[DFT-PBEsol] Zn5NiO6 (zinc nickel oxide) (#12): Hill shear modulus = 69.52 GPa, E_Hill = 186.1 GPa, maximum local spin moment = 1.530 Bohr magnetons, Voigt-Reuss-Hill Poisson ratio ν_VRH = 0.338, speed of sound (longitudinal, polycrystalline) = 6.387 km/s, aggregate shear-wave velocity V_S = 3.158 km/s
[DFT-r2SCAN] BaCuFeO5Y (#99), +1% uniaxial strain along [001] (remark: not the ground state; without LO-TO splitting): highest Γ-point phonon frequency = 628 cm^-1; vs measured: unstrained BaCuFeO5Y (alloy, P4/mmm): highest zone-centre phonon = 675 cm⁻¹ (300 K, Raman)
[HSE03] intermetallic CaAu2AgZn2 (#164): mean density of states in a window of roughly ±0.2 eV centred on E_F = 0.317 states/eV per atom
[DFT-PBEsol] In3NP2 (#156): formation energy = 0.02 eV per atom
[DFT-r2SCAN] intermetallic ZrGaAl (#51): formation energy = -0.52 eV per atom
[AM05] LaNi2P2 (lanthanum nickel phosphide) (#139), -1% biaxial strain in the (001) plane: volume per atom = 14.7 Å³/atom; vs measured: unstrained LaNi2P2 (I4/mmm): volume = 15.47 Å³/atom (diffraction)
[DFT-HSE06] Ge2Si3C3 (P3m1), +1.5% shear strain between [11-20] and [1-100]: mean density of states in a window of roughly ±0.2 eV centred on E_F = 0.203 states/eV per atom, strain energy per atom = 1.228 meV atom⁻¹, shearing stress (τ) = 2.023 GPa
[MACE-MPA-0 (machine-learned potential)] BGa3InP5 (#160): Hill shear modulus = 36.03 GPa, E_Hill = 93.37 GPa, C11 = 120.9 GPa, C12 = 52.05 GPa, C13 = 45.06 GPa, C33 = 163.8 GPa
[r²SCAN+rVV10] MgInAlO4 (R3m) (remark: doubtful: it includes the strain energy of another functional's geometry): formation energy = -2.77 eV per atom
[DFT-r2SCAN] Ge2Mg2N3P (#5): density = 4.025 g/cm³, nearest-neighbor distance averaged over all atoms = 1.983 Å, a-axis length = 9.933 Å, b-axis length = 4.973 Å, cell parameter along the c axis = 5.053 Å, angle between the a and c axes of the conventional cell = 118.1 °
[WC] intermetallic Hf3Bi (#223): formation energy = -0.05 eV per atom
[DFT-PBEsol] LiNbIrTl (F-43m): B_0 = 167 GPa
[GFN1-xTB (tight binding)] 3R-S2W, +3.6% shear strain between [11-20] and [1-100]: frequency of the lowest Γ-point optical mode (negative values denote imaginary frequencies) = 304.9 cm^-1
[SevenNet-0+D3(BJ) (machine-learned potential)] KScS2 (potassium scandium sulfide) (#166): volume per atom = 22.5 Å³/atom; vs measured: volume = 22.76 Å³/atom (292 K, diffraction)
[DFT-PBEsol] AgAuC6CuNa3 (#8) (remark: doubtful): relative permittivity ε_r (electronic contribution, averaged over directions) = 4.745, mean long-wavelength refractive index = 2.178
[DFT (LDA)] MgHgS2 (magnesium mercury sulfide) (#166): frequency of the lowest Γ-point optical mode (negative values denote imaginary frequencies) = 59.51 cm^-1
[DD-PBE0] GaAl4P5 (gallium aluminum phosphide) (#82), +1% biaxial strain in the (110) plane, other dimensions held: calculated direct band gap = 2.748 eV
[DFT-HSE06] CuGaSSe (#9): density = 4.949 g/cm³, nearest-neighbor distance averaged over all atoms = 2.333 Å, a-axis length = 7.789 Å, b-axis length = 7.791 Å, cell parameter along the c axis = 6.634 Å, angle between the a and c axes of the conventional cell = 125.5 °
[DFT-r2SCAN] Cu2GeSSe2 (#36) (remark: without LO-TO splitting): highest Γ-point phonon frequency = 320 cm^-1
[HISS] intermetallic Nb4W3Mo2 (#164): mean density of states in a window of roughly ±0.2 eV centred on E_F = 0.478 states/eV per atom
[rVV10] 3R-NbS2 (#160): mean density of states in a window of roughly ±0.4 eV centred on E_F = 0.734 states/eV per atom, largest normal-mode wavenumber at the simulation cell's Brillouin-zone center = 370.2 cm^-1
[r²SCAN+SOC] FrLiSeTeZn (#20): formation energy = -1.12 eV per atom
[PET-OMAD-S (machine-learned potential)] TiAg (P4/mmm): volume per atom = 16.2 Å³/atom; vs measured: volume = 17.17 Å³/atom (diffraction)
[HISS+SOC] BaGa2O4 (barium gallium oxide) (#88): electron effective mass = 0.34 m₀
[rigid-ion Morse (force field)] inverse spinel Mg2O4Sn (#74): volume per atom = 11.6 Å³/atom
[DFT-r2SCAN] FeSi-type GeRu, +1% uniaxial strain along [110]: density = 10.04 g/cm³, nearest-neighbor distance averaged over all atoms = 2.450 Å, min. Ru–1NN distance = 2.445 Å, maximum distance from Ru to its first-shell neighbors = 2.993 Å, mean strain normal to the load axis = -0.276 %
[DFT-r2SCAN] Ge8Pb3Sn (#25): volume per atom = 28.2 Å³/atom
[DFT-r2SCAN] Ta3W4Mo (Pmm2): ρ(300 K) = 43.4 μΩ·cm
[DFT-HSE06] SrCdO2 (strontium cadmium oxide) (#152): formation energy = -1.83 eV per atom
[DFT-r2SCAN] intermetallic Ti5Cu (#65): volume per atom = 16.2 Å³/atom
[DFT-r2SCAN] BaCaSn2O6 (Imm2): frequency of the lowest Γ-point optical mode (negative values denote imaginary frequencies) = -84.30 cm^-1, relative permittivity ε_r (electronic contribution, averaged over directions) = 4.165, mean long-wavelength refractive index = 2.041
[rSCAN] BaMg2O3 (barium magnesium oxide) (#71), -0.8% biaxial strain in the (100) plane: calculated band gap E_g = 3.76 eV